We ran PBEsol on LiCaAlF6 (LiCAF) (+1.5% biaxial (0001) strain at constant perpendicular cell length) and found that its energy difference ΔE with respect to the unstrained lattice is 1.643 meV atom⁻¹ and its average in-plane normal stress (+ tensile, − compressive) is 2.280 GPa.
When VW3Se4Te4 [P3m1] is calculated with rVV10, the heat of formation is -0.25 eV atom⁻¹.
When HfZrO3Te [No. 25] is calculated with PBEsol, the bulk modulus K is 40 GPa.
We ran PW91+SOC on TiMo [No. 65] (under uniaxial strain of +1% in the [010] direction) and found that its calculated energy band gap is 0.00 eV.
When CdPbO2 [No. 99] is calculated with rev-vdW-DF2, the frequency of the lowest Γ-point optical mode (negative values denote imaginary frequencies) is 105.5 cm-1.
We ran r2SCAN on SnSi3CGe3 [No. 25] (biaxial ε_∥ = -2.4%, (001) plane) and found that its atomic volume is 18.8 Å³ per atom.
We ran LAK on cubic Mg2Sn and found that its atomic volume is 26.5 Å³ per atom. Experimentally, it has a volume of 25.80 Å³/atom (diffraction).
We ran PBE on Ru2Co2PtAl5 [No. 99] (under uniaxial strain of -2.4% in the [001] direction) and found that its density of states N(E) averaged over approximately E_F ± 0.2 eV is 0.449 states/eV per atom, its spin polarisation near the Fermi level is 2.44 %, its maximum local spin moment is 0.370 Bohr magnetons, its energy difference ΔE with respect to the unstrained lattice is 6.331 meV atom⁻¹ and its uniaxial stress σ (positive in tension) is -6.383 GPa.